DFT results

Q: What does BEEF-vdW give for 211 MAX phase AlV₂C?
A: The energy of formation is -0.5 eV per atom.
In the lab, it shows a formation enthalpy of -188.3 kJ/mol (298 K, from measured equilibrium temperature).

Q: What does optB88-vdW give for CdCl2-type NiCl₂?
A: The energy of formation is -0.9 eV per atom.
Measurements on it find a formation enthalpy of -305 kJ/mol (trigonal, 298 K).